Computed values

Ge2SiSn (Pmc2_1) by MACE-MPA-0 (machine-learned potential) -> E_f 0.06 eV/atom
C4Cl3CoGeO4 (R3), under an applied pressure of 2 GPa by SevenNet-l3i5+D3(BJ) (machine-learned potential) -> volume per atom 16.4 A^3/atom
epsilon-MoO3, -3% uniaxial strain parallel to [100] by r2SCAN+rVV10 -> theoretical E_g 1.61 eV; vs experimental value: unstrained MoO3 (Pnma): band gap 2.8 eV (powder, diffuse reflectance)
SeTe (F-43m) by AM05 -> volume per atom 36.9 A^3/atom
Cl3CoLi (Cmc2_1) by HSE06+D3(BJ) -> net magnetic moment μ 0.60 Bohr magnetons per atom
Zr4Si4Te2SeS (Aem2) by PBEsol -> E_f -1.04 eV/atom
CaGa6Ni2Pd2 (Amm2) by r2SCAN+rVV10 -> theoretical E_g 0.00 eV
FePd2Ni (P2/m) by SCAN+rVV10 -> volume per atom 13.2 A^3/atom
Co2Al2Cu (R3m) by MACE-MPA-0 (machine-learned potential) -> E_f -0.12 eV/atom
Br3OTa (Aem2) by r2SCAN+D3(BJ) -> mass per unit volume 4.446 g/cc, average nearest-neighbour interatomic distance 2.196 angstrom, lattice constant a 8.363 angstrom, unit-cell parameter b 14.02 angstrom, c 5.565 angstrom, mean first-shell distance at the Ta site 1.809 angstrom
GeSi5 (C222), ε_biax = -1.5% in the (001) plane by PBEsol -> volume per atom 20.1 A^3/atom
AlN6Sc2Y3 (Pmm2) by PBEsol -> volume per atom 12.4 A^3/atom
AgAuPd2W2 (Imma), under an applied pressure of 12 GPa by PBEsol -> average DOS within approximately ±0.4 eV of the Fermi level 0.435 states/eV per atom
Br3HSi (P6_3) by rVV10 -> lowest zone-center optical phonon frequency (negative if imaginary) 34.27 cm^-1
Y3RhPd2Ga3 (P-62m) by PET-OMAD-S (machine-learned potential) -> C44 45.94 GPa, Poisson's ratio from the Hill-averaged bulk and shear moduli 0.349, longitudinal wave velocity of the polycrystalline aggregate 4.299 km s⁻¹, polycrystalline transverse sound velocity 2.072 km s⁻¹, Θ_D (elastic) 260.6 K
Ge3Pu (Pm-3m) by PBEsol (remark: not the ground state; doubtful) -> average DOS within approximately ±0.2 eV of the Fermi level 1.598 states/eV per atom